DFT results

Q: What does DFT (r2SCAN) give for NdGeBi in Cmcm?
A: The net magnetization is 1.09 μ_B/atom.

Q: What does SevenNet-l3i5 (machine-learned potential) give for Rb2SeBr4 in I4/mmm (+2% biaxial strain in the (110) plane, other dimensions held)?
A: The strain energy per atom is 1.620 meV atom⁻¹ and the mean in-plane stress σ∥ (positive = tensile) is 0.299 GPa.

Q: What does rev-vdW-DF2 give for rutile vanadium dioxide in P4_2/mnm (-0.75% biaxial strain in the (110) plane)?
A: The average DOS within approximately ±0.2 eV of the Fermi level is 0.515 states/eV per atom, the DOS spin polarization near EF is 84.08 % and the largest single-site spin moment (m_max) is 1.031 μ_B.

Q: What does rev-vdW-DF2 give for zinc telluride (ZnTe) in P-3m1?
A: The volume per atom is 28.5 Å^3/atom.
When ZnTe (F-43m) is measured, the volume is 28.22 Å³/atom (diffraction).

Task: estimate the HLE17 result for MgZrN2 in R-3m (-2% biaxial strain in the (0001) plane).
Answer: calculated minimum direct band gap 2.272 eV

Task: estimate the MACE-MPA-0 (machine-learned potential) result for Rb2MgSiO4 in I-42m.
Answer: min. optical phonon freq. at Γ (imag. as negative) -64.69 1/cm

Task: estimate the hybrid DFT (HSE06) result for monoclinic wolframite-type copper tungstate in P2/c (+1% biaxial strain in the (010) plane) (remark: not the ground state; without LO-TO splitting).
Answer: highest phonon wavenumber at q = 0 (without LO–TO splitting) 958 1/cm
Experiment gives unstrained CuWO4 (P-1) a highest zone-centre phonon of 906 cm⁻¹ (single crystal, Raman scattering).

Task: estimate the BEEF-vdW result for D019 WCo3 in P6_3/mmc (-3% uniaxial strain along [0001]).
Answer: net magnetization 0.23 μ_B/atom

Q: What does DFT (r2SCAN) give for CsRbKNaS2 in Pmm2?
A: The highest phonon frequency at q = 0 for the cell used in the calculation is 216.4 1/cm and the energy relative to the composition-weighted average of CsRbNa2S2 and CsRbK2S2 in their P4mm forms is 30.99 meV atom⁻¹.

Q: What does DFT-PBEsol give for K2CaCl4 in C2/m (-1% biaxial strain in the (010) plane) (remark: without LO-TO splitting)?
A: The highest phonon wavenumber at q = 0 (without LO–TO splitting) is 259 1/cm.

Task: estimate the hybrid DFT (HSE06) result for Pd4InGaAl4 in C2/m.
Answer: volume per atom 16.7 Å^3/atom

Task: estimate the MACE-MPA-0 (machine-learned potential) result for In5NP2As2 in R3m (-1.6% biaxial strain in the (0001) plane).
Answer: volume per atom 24.9 Å^3/atom